Computed values

formula & symmetry & case & experiment & functional & volume [Å³ per atom] \\
\hline
In2MoO6 & P42/mnm & - & - & CHGNet 0.3.0 (machine-learned potential) & 12.8 \\
Al$_{5}$P$_{3}$As$_{2}$ & R3m & - & - & PET-MAD-S 1.6 (machine-learned potential) & 21.5 \\
ZnGePAs & I2$_{1}$2$_{1}$2$_{1}$ & [010] axis strained uniaxially by -1% & - & GGA-PBE & 21.9 \\
10H-zinc sulfide & - & [0001] axis strained uniaxially by -1.2% & unstrained ZnS (10-layer polytype, P63mc): volume = 19.76 Å³/atom (diffraction) & GGA-PBE & 20.0 \\
As2Sb2S3Te3 & C2/m & - & - & PBE+D3(BJ) & 25.5 \\
Cd$_{2}$SeTe & R3m & - & - & Stillinger-Weber (force field) & 30.7 \\
ScB$_{2}$N$_{3}$ & Fmm2 & - & - & rev-vdW-DF2 & 9.9 \\
HfWCo & Fmmm & ε$_{biax}$ = +1.5% in the (100) plane & - & CHGNet 0.3.0 (machine-learned potential) & 15.8 \\
MgY$_{2}$NiAg & Cmmm & ε$_{biax}$ = +4.5% in the (100) plane & - & BLYP & 24.3 \\
Hf$_{4}$ZrCN$_{4}$ & R3m & [1-100] axis strained uniaxially by -1.2% & - & PET-OMat-S (machine-learned potential) & 11.9 \\
BaCaOSe & P4/mmm & under an applied pressure of 3 GPa & - & GGA-PBE & 24.2 \\
Ga$_{4}$AlPSb$_{4}$ & Cm & - & - & PET-MAD-S 1.6 (machine-learned potential) & 27.1 \\